Calculated properties

beta-GaN, +1% biaxial strain in the (110) plane; DFT (PBEsol) (remark: without LO-TO splitting); highest zone-center phonon frequency 529 cm⁻¹ [lab value: unstrained GaN (F-43m): highest zone-centre phonon = 552 cm⁻¹]
orthorhombic CsPbBr₃, +2.4% uniaxial strain along [100], other dimensions held; DFT (PBEsol) (remark: without LO-TO splitting); highest zone-center phonon frequency 144 cm⁻¹
monoclinic InAl₃Sb₂As₂ (space group Cm, No. 8), +1.6% biaxial strain in the (010) plane, other dimensions held; r2SCAN meta-GGA (remark: without LO-TO splitting); highest zone-center phonon frequency 337 cm⁻¹
CoCu3 (space group R-3m); r2SCAN meta-GGA (remark: without LO-TO splitting); highest zone-center phonon frequency 269 cm⁻¹
Cd3Zn4Se7 (space group R3); PET-OMat-S (machine-learned potential) (remark: without LO-TO splitting); highest zone-center phonon frequency 200 cm⁻¹
trigonal Ag₂Ga₂S₃Te (space group P3m1, No. 156), at 1 GPa; r²SCAN+D3(BJ) (remark: without LO-TO splitting); highest zone-center phonon frequency 267 cm⁻¹
triclinic Ag₂AlAsS₄ (space group P1, No. 1), +1.6% biaxial strain in the (001) plane; DFT (PBEsol) (remark: without LO-TO splitting); highest zone-center phonon frequency 461 cm⁻¹
TiAl3-type VPt₃; HSE06 hybrid DFT (remark: without LO-TO splitting); highest zone-center phonon frequency 214 cm⁻¹